B3LYP gives Cs$_2$CrO$_4$ (cesium chromate) [Pnma] a calculated least direct gap of 4.99 eV.
GGA-PBE gives antifluorite sodium oxide a lattice constant a of 5.591 Å. In the lab, it shows a = 5.55 Å (295 K).
r2SCAN0 gives V$_4$O$_7$ (tetravanadium heptoxide) [P$\bar{1}$] a spin moment of V of 1.50 μB.
revTPSS predicts that SrB6 [Pm-3m] has a formation energy of -0.47 eV/atom. In the lab, it shows a formation enthalpy of -50.4 kcal/mol (298 K).
r2SCANh gives 1T-titanium disulfide a volume of 20.3 Å³/atom. Measurements on it find a volume of 19.14 Å³/atom (diffraction).
rVV10 predicts that InBr (indium(I) bromide) [Cmcm] has a calculated least direct gap of 1.22 eV. When InBr (Cmcm) is measured, the smallest direct gap is 2.33 eV (2 K, polarised reflection).
vdW-DF-cx predicts that CeCu2Si2 [I4/mmm] has a formation energy of -0.58 eV/atom.
PBE+D3 predicts that KH$_3$Se$_2$O$_6$ (potassium trihydrogen selenite) [Pbcn] has a formation energy of -1.10 eV/atom. Measurements on KH3Se2O6 (Pbcn) find a formation enthalpy of -1329.1 kJ/mol, or -1.1479 eV/atom (polycrystal, 298.15 K, solution calorimetry).
rev-vdW-DF2 predicts that TlSe-type thallium indium ditelluride has a longitudinal speed of sound of 2.46 km/s, a transverse speed of sound of 1.41 km/s and a Debye temperature of 145 K. Experiment gives TlInTe2 (I4/mcm) a Debye temperature of 148 K (TlSe type).
revTPSS gives cooperite (platinum(II) sulfide) a volume of 18.6 Å³/atom. In the lab, it shows a volume of 18.36 Å³/atom (diffraction).
r2SCAN+D3 predicts that delafossite AgInO2 [R-3m] has a formation energy of -1.25 eV/atom.
revPBE+D3 predicts that 1T-HfTe2 [P-3m1] has a lattice constant a of 3.854 Å and a lattice constant c of 6.476 Å. In the lab, it shows a = 3.95, c = 6.66 Å (hexagonal).
SCAN predicts that Cs$_2$AgVS$_4$ [Fddd] has a volume of 31.2 Å³/atom. In the lab, Cs2AgVS4 (Fddd) shows a volume of 30.87 Å³/atom (diffraction).
BEEF-vdW predicts that D024 TiNi$_3$ has a bulk modulus of 184 GPa.
PBE0 gives TbMnO3 [Pnma] (remark: in its own antiferromagnetic order; 4f moments left out) a magnetic moment of 0.00 μB/atom.
B3LYP predicts that spinel cobalt(II,III) oxide (remark: in its own antiferromagnetic order) has a magnetic moment of 0.00 μB/atom.